DFT results

Ba6RhAu3 in P21/c, (001) surface by r2SCAN -> surface energy 0.43 J m⁻²
tetragonal WSi2 in I4/mmm by r2SCAN+rVV10 -> volume per atom 13.3 Å3/atom [experimental value: volume 13.48 Å³/atom (diffraction)]
MnFe2Sn3 in Cmmm, no. 65, Mg interstitial defect by r2SCAN -> binding energy of an extra magnesium atom to the host lattice -0.16 eV, single-Mg insertion potential -0.08 V, relaxation volume of one Mg interstitial 11.6 Å^3, difference in total cell magnetic moment (with minus without one interstitial Mg atom) 2.69 Bohr magnetons
Y20Si11Bi in Amm2, no. 38, dilute Bi solute by r2SCAN -> impurity solution enthalpy -2.24 eV, dopant solution enthalpy ΔH_sol at the solid solubility limit 0.19 eV, change in supercell volume induced by a single dopant atom 11.4 Å^3, binding energy E_bind between a dopant atom and a vacancy 0.00 eV
SrCaMgP2 in Cmc2_1, no. 36, N interstitial defect by the study of a defect (r2SCAN+rVV10, against HSE06's band edges, with one trapped carrier's self-interaction removed) -> defect formation energy E_f (E_F at midgap, most favorable chemical potentials) 1.75 eV, interstitial formation energy at mid-gap (elemental reference) 0.44 eV
TiV2O4 in Fd-3m, (310) surface by r2SCAN+rVV10 -> surface energy 1.91 J m⁻²
Hg2CdTe2S in Cmc2_1, no. 36, P interstitial defect by r2SCAN+rVV10, against HSE06's band edges -> deepest defect energy level (above the VBM or below the CBM, whichever is closer) 0.22 eV
Cu2SnSe2S in Cmc2_1, no. 36, (1 0 0)-oriented surface by r2SCAN+rVV10 -> ionization potential (IP) 4.87 eV
clinopyroxene MgGeO3, (1 1 0)-oriented surface by r2SCAN -> ionization potential (IP) 7.25 eV
Na2TiGeO5 in P4/nmm, no. 129, gap: HSE06 by the Bethe-Salpeter equation (on r2SCAN's bands) -> S_1 exciton binding energy (BSE) 1.781 eV, energy of the first bright exciton relative to the lowest singlet exciton 509 meV, energy difference ΔE between the first non-dark singlet state and the lowest singlet state 207 meV, total oscillator strength f_tot of the first bright exciton 2.67 per nm³, first bright exciton's oscillator strength in its most strongly absorbed polarisation 4.0 per nm³, ΔE_ST 332.9 meV
CaCu9Si2 in I4_1/amd, no. 141 by r2SCAN -> modulus of rigidity 47 GPa, E 125 GPa
MnPt2Se6 in C2/m, no. 12 by r2SCAN+rVV10 -> bulk elastic modulus 39 GPa
CsCl-type CaPd in Pm-3m, no. 221, (2 1 1)-oriented surface by r2SCAN -> surface energy 0.80 J m⁻²
NaLi2In6 in Immm, no. 71, (1 0 0)-oriented surface by r2SCAN -> vacuum work function 3.46 eV
Zr5Sn3O in P63/mcm by r2SCAN+rVV10 -> crystal density 7.81 g/cm3, E_hull (compound itself excluded from the hull) 4 meV/atom, E_coh per atom 5.99 eV atom⁻¹, N(E_F) 0.54 per eV per atom
Li3Ca2SbO6 in C2/m, no. 12 by HSE06 -> volume per atom 11.6 Å3/atom
La7Ge3 in P6_3mc, no. 186 by r2SCAN -> formation energy from the elements -0.70 eV atom⁻¹
Lu16Zr15TiO56 in Cm, no. 8 by r2SCAN -> volume per atom 15.7 Å3/atom
Ba7GeTa16O48 in P31m by PBEsol -> calculated energy band gap 3.35 eV
CaCo2As2 in I4/mmm, no. 139 by revTPSS -> formation energy from the elements -0.60 eV atom⁻¹
Ta44CrB90 in C2/m, no. 12 by r2SCAN -> calculated energy band gap 0.00 eV
Ta3O6N in Cm, no. 8 by G0W0 from r2SCAN (with r2SCAN's spin-orbit coupling added) -> minimum vertical band gap from one-shot GW with spin-orbit coupling 3.96 eV, calculated G0W0+SOC direct–fundamental gap difference 0.39 eV
Fe8Ga in R-3, no. 148 by r2SCAN -> modulus of rigidity 75 GPa, E 197 GPa
HfZrIr in Pnma by r2SCAN -> formation energy from the elements -0.81 eV atom⁻¹
ordered In0.25Ga0.75N in Cm, no. 8, Pd at the Ga position by r2SCAN, against HSE06's band edges -> donor ionisation energy (E_C − E_D) 1.23 eV, acceptor ionization energy ΔE_A from the valence band edge 1.65 eV, deepest defect energy level (above the VBM or below the CBM, whichever is closer) 0.95 eV
YSb3Se6 in P2_1/m, no. 11 by r2SCAN+rVV10 -> magnetic moment 0.00 μB per atom
BaSr3 in Pm-3m by r2SCAN -> volume per atom 60.3 Å3/atom
PbInO2 in R-3m, no. 166, (01-18)-oriented surface by LDA -> vacuum work function 3.93 eV
BaGeO3 in P6_3/mmc, no. 194 by r2SCAN+rVV10 -> calculated energy band gap 4.51 eV
Ba3PdCd3 in Imm2 by PBEsol -> bulk elastic modulus 26 GPa
Ca8La8MnFe8Sn7O48 in P1, no. 1 by r2SCAN+U -> crystal density 5.96 g/cm3, E_hull (compound itself excluded from the hull) 30 meV/atom
ordered Hf0.25Ti0.75C in R-3m, no. 166 by r2SCAN -> bulk elastic modulus 255 GPa